tetragonal Nd₂PdPtO₅ in P4₂/m, no. 84
functional: an optimally tuned hybrid
remark: 4f levels left out
calculated energy band gap: 2.96 eV

ZnAl2SiAs4 in I-4
functional: DD-r²SCANH with spin-orbit coupling
calculated energy band gap: 1.85 eV

tetragonal Nd₈Th in I4/mmm, no. 139
functional: r²SCAN+rVV10
remark: 4f levels left out
calculated energy band gap: 0.00 eV

orthorhombic CsCr₃S₃ in Fmmm, no. 69
functional: r2SCAN meta-GGA
calculated energy band gap: 0.00 eV

hexagonal ThOI₂ in P6₃/mmc, no. 194
functional: HSE06+D3
calculated energy band gap: 2.30 eV

tetragonal AlBN₂ in I-42d, no. 122
functional: r2SCAN meta-GGA
calculated energy band gap: 3.49 eV

rhombohedral RhAlSi₆ in R-3, no. 148
functional: r2SCAN meta-GGA
calculated energy band gap: 0.35 eV

monoclinic Ta₃O₆N in Cm, no. 8
functional: HSE06 hybrid DFT
calculated energy band gap: 2.74 eV

HgTe6 in C2
functional: HSE06 hybrid DFT
calculated energy band gap: 1.08 eV

triclinic In₂TeO₅ in P-1, no. 2
functional: HSE06 hybrid DFT
calculated energy band gap: 3.60 eV

rhombohedral RbKTa₂O₆ in R3m, no. 160
functional: DD-RSH-CAM with spin-orbit coupling
calculated energy band gap: 4.60 eV

hexagonal ScNb₃O₆ in P6₃22, no. 182
functional: HSE06 hybrid DFT
calculated energy band gap: 1.93 eV

monoclinic BiTaO₄ (bismuth tantalate) in C2/c, no. 15
functional: HSE06 hybrid DFT
calculated energy band gap: 4.15 eV
measured: BiTaO4 (P-1): band gap = 3.06 eV (powder, UV-vis diffuse reflectance)

trigonal SiC₂N₂O₆F₆ in P-3m1, no. 164
functional: r²SCAN+rVV10
calculated energy band gap: 3.22 eV

ZnBe15O16 in P3m1
functional: HSE06 hybrid DFT
calculated energy band gap: 3.69 eV

SrThAs2 in R-3m
functional: DD-RSH-CAM with spin-orbit coupling
calculated energy band gap: 0.47 eV